First-principles data

According to revPBE, schreibersite (triiron phosphide) has a volume of 11.4 Å³ per atom.

According to AM05, Cr5Si3 [I4/mcm] has a volume of 11.4 Å³ per atom. Experimentally, Cr5Si3 (I4/mcm) has a volume of 12.18 Å³/atom (diffraction).

According to PBE+D3, K3SmAs2S8 [C2/c] (remark: 4f levels left out) has a calculated least direct gap of 1.71 eV. In experiments on it, the band gap is 2.2 eV (UV/vis/NIR spectroscopy).

According to PBEsol, Ruddlesden-Popper Sr2TiO4 [I4/mmm] has a lattice constant a of 3.872 Å and a lattice constant c of 12.489 Å. Measurements on it find a = 3.88, c = 12.6 Å (K2NiF4 type, X-ray diffraction).

At the r²SCAN level, Cu2CdSiS4 [Pmn21] shows a volume of 19.1 Å³ per atom. Measurements on it find a volume of 19.24 Å³/atom (diffraction).

At the BLYP level, A15 V3Ge shows a lattice constant a of 4.821 Å. When V3Ge (Pm-3n) is measured, a = 4.769 Å (beta-W type (A15), X-ray diffraction).

At the PET-OMATPES (a learned potential that was trained on r2SCAN), at its own relaxed structure and not DFT's level, B2 ScIr shows a formation energy of -1.15 eV per atom. Experimentally, it has a formation enthalpy of -180 kJ/mol (give or take 0.031, by direct synthesis calorimetry).

According to HSE06, beryllium aluminum silicate (Be3Al2Si6O18) [P6/mcc] (single point on the r2SCAN geometry) (remark: on the structure from r²SCAN) has an electronic permittivity of 2.39.